[r²SCAN] ordered Zn0.5Cd0.5S in I-42d, #122: static dielectric constant = 9.0
[SevenNet-l3i5 (machine-learned potential)] IrN2 in P21/c, +1.2% uniaxial strain along [010]: V/N = 9.4 Å3/atom
[DD-r2SCANH+SOC] Ga2S3 in I41md, #109: theoretical energy gap = 4.46 eV [measured: Ga2S3 (Cc): band gap = 2.8 eV]
[r²SCAN] BaPbBO3Br in P3: V/N = 23.2 Å3/atom
[HSE06] CdSr4S5 in I4/mmm, #139: lowest zone-center optical phonon frequency (negative if imaginary) = -93.72 1/cm
[r2SCAN-L] W2ZnCaO8 in I-4, #82: V/N = 12.0 Å3/atom
[HSE06] Sn2TeS2 in C2/m, #12 (remark: doubtful: it includes the strain energy of another functional's geometry): ΔH_mix relative to Sn2Te3 (P-3m1) and Sn2S3 (P-3m1) = 15.89 meV per atom
[MACE-MPA-0 (machine-learned potential)] IrMo in P4/mmm, #123 (remark: without LO-TO splitting): top zone-centre optical mode = 125 1/cm
[LDA] Sn3TeS3Se2 in Cm, #8: E_f = -0.39 eV/atom
[HSE06] davemaoite (CaSiO3) in Pm-3m, #221, +2% uniaxial deformation along [001], cell otherwise fixed: lowest zone-center optical phonon frequency (negative if imaginary) = 205.6 1/cm
[HSE06+D3] Be2SeS in Imma: V/N = 17.5 Å3/atom
[LDA] bcc Ba, +1.5% biaxial strain parallel to (001): V/N = 54.9 Å3/atom [measured: unstrained Ba (Im-3m): volume = 63.44 Å³/atom (300 K, diffraction)]